| Formula | Space group | System | Functional | Remark | Result | measured |
|---|---|---|---|---|---|---|
| WMoSe4 | C2/m | sheet, 1 layer | optB88-vdW | - | CBM depth below vacuum 3.94 eV | - |
| TiO2(B) | - | (100) slab, 5.8 Å slab | PBEsol | doubtful: a label or description may not fit the structure that was computed | IP 6.09 eV | TiO2 (phase not stated): ionisation energy = 7.3 eV |
| Ni | Fm-3m | (001) slab, 8.7 Å slab | PBEsol | - | mean nearest-neighbour distance 2.414 Å; film thickness t from the outermost nuclear positions 6.829 Å; smallest interatomic separation 2.405 Å | - |
| BC15 | - | 2D form, two solute atoms near each other | PBE | - | CBM depth below vacuum 5.02 eV | - |
| FeCo4Ni intermetallic | P3m1 | Ga_Co center (site 4 of 4), biaxial ε_∥ = +1% on (0001), 25% Ga | PW91 | - | N(E) within ~0.4 eV of E_F 0.928 states/eV per atom; spin polarization P close to the Fermi level -42.65 %; total spin moment m_s of the cell 7.286 μ_B; largest local spin magnetic moment μ_spin 2.449 μ_B | - |
| CdBe4S3Se2 | R3m | (11-20) slab, 5.4 Å slab | PET-OMAD-S (machine-learned potential) | - | surface formation energy 0.48 J/m^2 | - |
| CaSO4 | F-43m | - | PBEsol | - | formation enthalpy -2.16 eV/atom | CaSO4 (β): formation enthalpy = -1420.8 kJ/mol, or -2.4543 eV/atom (298 K) |
| MgAg2Cd | Fm-3m | - | PBEsol | - | volume per atom 17.8 Å3/atom | volume = 18.29 Å³/atom (diffraction) |
| Ga3Al2AsSb4 | Cm | neutral Sb vacancy (site 3 of 4), 30-atom cell | r2SCAN | doubtful | N(E) within ~0.4 eV of E_F 0.125 states/eV per atom | - |
| FeCu4Al5 intermetallic | P4/mmm | (101) slab, 8.6 Å slab | PBEsol | doubtful | surface formation energy 1.85 J/m^2 | - |
| FePtGa2 | P4/mmm | (110) surface, 6.3 Å film | PW91 | doubtful: it includes the strain energy of another functional's geometry | surface formation energy 1.16 J/m^2 | - |
| tantalum niobium chromium nitride (TaNb2Cr3N6) | P31m | - | PBEsol | - | formation enthalpy -0.72 eV/atom | - |
| LaOF | F-43m | (110) slab, 6.1 Å slab | PBE | - | CBM depth below vacuum 1.13 eV | - |
| Pt2GeSi | Pmc21 | Fe substituting for Pt (next to 4 Ge, 4 Pt and 2 Si), 1 in 16 | r2SCAN | doubtful: it includes the strain energy of another functional's geometry | substitution energy 0.97 eV | - |
| B2AsSb | R3m | (11-20) slab, 7.1 Å slab | rSCAN | - | IP 5.20 eV | - |
| cubic perovskite SrHfO3 | - | - | PBE | - | computed electronic band gap 3.88 eV | band gap = 6.1 eV (cubic perovskite) |
| tin cadmium oxide (SnCdO2) | - | 2D form | PBEsol | doubtful | CBM depth below vacuum 3.49 eV | - |
| zirconium titanium silicide (ZrTiSi4) | F222 | Ta_Zr center, 1-in-6 replacement | LDA | - | N(E) within ~0.4 eV of E_F 0.336 states/eV per atom | - |
| LaBi intermetallic | - | (001)-oriented film, thickness ≈ 10 Å, Ga substituted for the outermost La | LDA (VWN) | - | N(E) within ~0.2 eV of E_F 1.073 states/eV per atom | - |
| In4GaSb5 | Imm2 | (100) surface, 9.1 Å film | r2SCAN | - | IP 4.75 eV | - |
| rhenium telluride (ReTe2) | Pa-3 | (110) slab, 6.9 Å slab | PBEsol | - | mean nearest-neighbour distance 2.593 Å; film thickness t from the outermost nuclear positions 6.617 Å; smallest interatomic separation 2.531 Å | - |
| WMoSO3 | Amm2 | - | r2SCAN | - | N(E) within ~0.4 eV of E_F 0.419 states/eV per atom | - |
| zirconium oxide (ZrO2) | P4_2/nmc | (100) slab, 7.2 Å slab | PBE | doubtful: the cells may differ in a second way, such as a distortion that only some of them made, so their differences needn't come from the stated change | computed minimum direct band gap 3.544 eV | ZrO2 (tetragonal, P42/nmc): smallest direct gap = 5.87 eV (film, nanostructure, 5 nm layers in Al2O3 nanolaminate, Al2O3 absorption subtracted, optical transmission and reflection) |
| IrSbTe | Pca2_1 | (100) slab, 9.6 Å slab | PET-OMat-S (machine-learned potential) | - | surface formation energy 0.93 J/m^2 | - |
| tantalum niobium nitride (Ta2Nb3N5) | P-6m2 | neutral V_Nb center (site 2 of 2), 40-atom simulation cell, with respect to the elemental phases | PBE | - | formation energy E_f 3.55 eV | - |
| SrHf3O6 | R3m | - | PBE | - | volume per atom 13.5 Å3/atom | - |
| MnFe2Ni3 intermetallic | P2/m | - | PBEsol | - | formation enthalpy -0.01 eV/atom | - |
| YAgIn | I4mm | - | PBE | - | volume per atom 23.5 Å3/atom | - |
| gallium aluminum phosphide (GaAlP2) | P3m1 | (11-20) slab, 7.7 Å slab | r2SCAN | - | CBM depth below vacuum 3.81 eV | - |
| zinc-blende InBi | - | Sn_In center, 1-in-16 replacement | r2SCAN | - | N(E) within ~0.4 eV of E_F 0.158 states/eV per atom | - |
| magnesium zinc cadmium oxide (MgZnCd3O5) | Cm | - | PBEsol | - | density 5.878 g/cm3; mean nearest-neighbour distance 2.037 Å; lattice parameter a 11.49 Å; cell length b 3.407 Å; c 8.441 Å; angle β between the conventional lattice vectors a and c 119.9 degrees | - |
| Ge3N4 | P31c | - | PBE+D3(BJ) | doubtful: it includes the strain energy of another functional's geometry | formation enthalpy -0.11 eV/atom | Ge3N4 (phase not stated): formation enthalpy = -65.3 kJ/mol, or -0.0967 eV/atom (298 K) |